DFT results

Q: What does r2SCAN give for monoclinic SrZnSn5 in Cc, monoclinic?
A: The volume per atom is 32.0 Å³/atom.

Q: What does r2SCAN give for cubic LiBeSb in F-43m, cubic?
A: The volume per atom is 18.3 Å³/atom.
Experiment gives LiBeSb (P63mc) a volume of 16.78 Å³/atom (diffraction).

Q: What does r2SCAN give for monoclinic Sr2InAlO5 in P21/m, monoclinic?
A: The volume per atom is 14.0 Å³/atom.

Task: estimate the r2SCAN result for orthorhombic Ba2Bi2OSe4 in Pnma, orthorhombic.
Answer: volume per atom 30.5 Å³/atom

Task: estimate the r2SCAN+U result for V3O5F in Pmn21.
Answer: volume per atom 10.2 Å³/atom

Q: What does HSEsol give for RbTaS3 in P63mc?
A: The volume per atom is 25.9 Å³/atom.

Task: estimate the r2SCAN result for ScHf7NiPd9Sn8 in R3m.
Answer: volume per atom 19.9 Å³/atom

Q: What does r2SCAN give for trigonal CaSn2Se4F2 in P-3m1, trigonal?
A: The volume per atom is 23.0 Å³/atom.

Q: What does r2SCAN+rVV10 give for orthorhombic IrV2O7 in Pnna, orthorhombic?
A: The volume per atom is 10.2 Å³/atom.

Q: What does r2SCAN give for hexagonal NaI in P63/mmc, hexagonal?
A: The volume per atom is 33.7 Å³/atom.
Experimentally, NaI (Fm-3m) has a volume of 33.90 Å³/atom (diffraction).

Q: What does r2SCAN give for hexagonal Re4MnAlB2 in P-6m2, hexagonal?
A: The volume per atom is 12.6 Å³/atom.

Task: estimate the SCAN result for orthorhombic Na2SiO3 in Cmc21, orthorhombic.
Answer: volume per atom 12.5 Å³/atom
In experiments on it, the volume is 12.58 Å³/atom (diffraction).

Task: estimate the r2SCANh result for monoclinic MgAl2Se4 in Pm, monoclinic.
Answer: volume per atom 25.6 Å³/atom

Q: What does r2SCAN+rVV10 give for BiNiO2F in Cm?
A: The volume per atom is 12.7 Å³/atom.

Task: estimate the r2SCAN+rVV10 result for monoclinic AsF in P21, monoclinic.
Answer: volume per atom 18.4 Å³/atom

Task: estimate the r2SCAN result for monoclinic Ba4SnC3 in C2/m, monoclinic.
Answer: volume per atom 32.5 Å³/atom

Q: What does r2SCAN+rVV10 give for orthorhombic Nb3MnP4 in Pmm2, orthorhombic?
A: The volume per atom is 15.1 Å³/atom.

Q: What does r2SCAN give for orthorhombic Sc2B in Pmmm, orthorhombic?
A: The volume per atom is 17.5 Å³/atom.

Task: estimate the r2SCAN+rVV10 result for triclinic YCoGaTe5 in P1, triclinic.
Answer: volume per atom 29.6 Å³/atom

Task: estimate the r2SCAN+rVV10 result for orthorhombic Sn2GeO4 in Pbam, orthorhombic.
Answer: volume per atom 15.6 Å³/atom

Task: estimate the r2SCAN result for cubic Tl2CoF6 in F-43m, cubic.
Answer: volume per atom 16.5 Å³/atom

Q: What does r2SCAN give for tetragonal Ba3ZrO5 in P4/ncc, tetragonal?
A: The volume per atom is 19.8 Å³/atom.

Task: estimate the r2SCAN result for orthorhombic CoInSn2 in Imma, orthorhombic.
Answer: volume per atom 21.6 Å³/atom

Q: What does r2SCAN give for V6ZnSn in R-3m?
A: The volume per atom is 14.8 Å³/atom.